Q: What does r2SCAN give for L12 VCo3 (under biaxial strain of +3% in the (111) plane)?
A: The density of states within about 0.2 eV of the Fermi level is 0.726 states/eV per atom, the mean Fermi velocity is 2.872 10⁵ m/s, the energy relative to the unstrained cell is 33.70 meV/atom and the mean in-plane stress, positive in tension is 15.98 GPa.

Q: What does N12 give for monoclinic Cu2HgPbSeTe3 in Cm, no. 8 (with the lattice vectors of Cu2HgGeSeTe3)?
A: The density of states within about 0.2 eV of the Fermi level is 0.167 states/eV per atom.

Q: What does HISS give for rhombohedral Zr2GaB in R-3m, no. 166?
A: The density of states within about 0.2 eV of the Fermi level is 0.336 states/eV per atom and the mean Fermi velocity is 6.327 10⁵ m/s.

Task: estimate the r2SCAN result for bcc elemental iron (under biaxial strain of +1% in the (110) plane).
Answer: density of states within about 0.2 eV of the Fermi level 0.639 states/eV per atom, mean Fermi velocity 5.062 10⁵ m/s, spin polarisation near the Fermi level -65.28 % and largest spin moment on one atom 2.822 μB
As measured, unstrained Fe (Im-3m) has an ordered moment of 2.2 μB (for Fe, neutron scattering).

Q: What does LAK give for tetragonal AuCu2Al3 in P4/mmm, no. 123?
A: The density of states within about 0.2 eV of the Fermi level is 0.218 states/eV per atom.

Task: estimate the PBEsol result for tetragonal CaSc2Pt3 in P4/mmm, no. 123.
Answer: density of states within about 0.2 eV of the Fermi level 0.542 states/eV per atom

Task: estimate the LDA result for orthorhombic NbW2Al6 in C222, no. 21 (at p = 6 GPa).
Answer: density of states within about 0.2 eV of the Fermi level 0.755 states/eV per atom

Task: estimate the r2SCAN result for TaWCo6 in Pmm2 (+2% biaxial strain in the (001) plane, other dimensions held).
Answer: density of states within about 0.2 eV of the Fermi level 0.877 states/eV per atom, spin polarisation near the Fermi level -36.83 % and largest spin moment on one atom 1.249 μB

Q: What does GW (G0W0@PBE) give for hexagonal niobium dicarbide in P6/mmm, no. 191?
A: The density of states within about 0.2 eV of the Fermi level is 0.453 states/eV per atom and the mean Fermi velocity is 7.996 10⁵ m/s.

Task: estimate the WC result for hexagonal Zr3Ir2RhIn3 in P-62m, no. 189.
Answer: density of states within about 0.2 eV of the Fermi level 0.568 states/eV per atom

Task: estimate the LDA result for V2Rh2In in I4/mmm.
Answer: density of states within about 0.2 eV of the Fermi level 0.735 states/eV per atom

Q: What does r2SCAN give for hexagonal LaRuZn in P-62m, no. 189?
A: The density of states within about 0.2 eV of the Fermi level is 0.567 states/eV per atom.

Q: What does r2SCAN+rVV10 give for TaNb6 in I4/mmm?
A: The density of states within about 0.2 eV of the Fermi level is 1.471 states/eV per atom.

Task: estimate the LDA result for hexagonal Sc3CoGa3Ge2 in P-62m, no. 189 (under uniaxial strain of +1.5% in the [1-100] direction).
Answer: density of states within about 0.2 eV of the Fermi level 0.338 states/eV per atom

Q: What does r2SCAN give for tetragonal FeIr6Cu in P4/mmm, no. 123 (under uniaxial strain of -2.4% in the [110] direction)?
A: The density of states within about 0.2 eV of the Fermi level is 1.004 states/eV per atom, the spin polarisation near the Fermi level is 1.72 %, the largest spin moment on one atom is 3.205 μB, the energy relative to the unstrained cell is 10.21 meV/atom and the uniaxial stress, positive in tension is -10.14 GPa.

Q: What does vdW-DF2 give for Nb4W5 in I4/mmm?
A: The density of states within about 0.2 eV of the Fermi level is 0.572 states/eV per atom.

Q: What does HSE06 give for rhombohedral MoPd in R-3m, no. 166?
A: The density of states within about 0.2 eV of the Fermi level is 0.757 states/eV per atom and the mean Fermi velocity is 7.269 10⁵ m/s.

Q: What does HSE06 give for CrB-type scandium monosilicide?
A: The density of states within about 0.2 eV of the Fermi level is 0.381 states/eV per atom and the mean Fermi velocity is 6.120 10⁵ m/s.

Q: What does vdW-DF give for Nb5WCo4 in P4/mmm?
A: The density of states within about 0.2 eV of the Fermi level is 1.242 states/eV per atom.

Task: estimate the LDA+SOC result for Be2Ge in Fm-3m.
Answer: density of states within about 0.2 eV of the Fermi level 0.098 states/eV per atom

Q: What does PBEsol give for tetragonal Sr5Ag in P4/mmm, no. 123 (under biaxial strain of +2% in the (100) plane)?
A: The density of states within about 0.2 eV of the Fermi level is 1.012 states/eV per atom and the mean in-plane stress, positive in tension is 0.780 GPa.

Q: What does mBEEF give for cubic CrRh3 in Pm-3m, no. 221 (under biaxial strain of +2% in the (001) plane)?
A: The density of states within about 0.2 eV of the Fermi level is 0.958 states/eV per atom, the mean Fermi velocity is 5.027 10⁵ m/s, the spin polarisation near the Fermi level is 24.04 % and the largest spin moment on one atom is 2.934 μB.

Q: What does r2SCAN give for hexagonal YPd2Al3 in P6/mmm, no. 191?
A: The density of states within about 0.2 eV of the Fermi level is 0.397 states/eV per atom, the shear modulus (Hill average) is 71.37 GPa, the Young's modulus (Hill average) is 179.7 GPa, the elastic constant C11 is 204.8 GPa, the elastic constant C12 is 70.73 GPa and the elastic constant C13 is 79.71 GPa.

Task: estimate the LAK result for CeMg2Si2-type BaPd2As2 (at p = 3 GPa).
Answer: density of states within about 0.2 eV of the Fermi level 0.304 states/eV per atom